We ran Boltzmann equation in r2SCAN+rVV10 on NiAs-type MgS in P63/mmc and found that its share of the lattice thermal conductivity that is tunnelling between modes at 300 K by the Boltzmann equation in r2SCAN is 2.44 %, its ratio of the best direction's lattice thermal conductivity to the worst's at 300 K by the Boltzmann equation in r2SCAN is 1.16, its lattice thermal conductivity in its worst direction at 300 K by the Boltzmann equation in r2SCAN is 9.78 W/(m K), its mean width of the phonons, as a share of their frequency, at 300 K by the Boltzmann equation in r2SCAN is 1.45 % and its mean lattice thermal conductivity in r2SCAN with dispersion forces at 300 K is 10.3 W/(m K).
We ran HSE06, on the structure from r2SCAN+U, of the electrons alone, at long wavelengths on tetragonal NiBi2O6 in P42/mnm, #136 and found that its refractive index in HSE06 is 2.485 and its birefringence in HSE06 is 0.074.
We ran r2SCAN on UMg3Ir4 in P4/mmm and found that its depth of absorption at 30.4 nm by TDDFT is 16.7 nm, its depth of absorption at 58.4 nm by TDDFT is 8.3 nm, its reflectance at 30.4 nm by TDDFT is 1.16 % and its reflectance at 58.4 nm by TDDFT is 10.4 %.
We ran r2SCAN0 on Ba2HfO4 in I4/mmm and found that its static permittivity is 25.9.
When cubic ordered Mg0.75Zn0.25Te in P-43m, #215 is calculated with HSE06, the theoretical least direct gap is 2.77 eV.
When orthorhombic BiCd2O6As in Cmc21, #36 is calculated with r2SCAN, the volume is 14.2 Å³/atom.
When tetragonal In2CdGeN4 in I-42m, #121 is calculated with r2SCAN, the shear modulus is 63 GPa and the Young's modulus is 166 GPa.
Measurements on Gd4O4Se3 (C2/m) find a band gap of 1.46 eV (powder, diffuse reflectance). When orthorhombic Gd4O4Se3 in Amm2, #38 is calculated with HSE06, the theoretical least direct gap is 2.07 eV.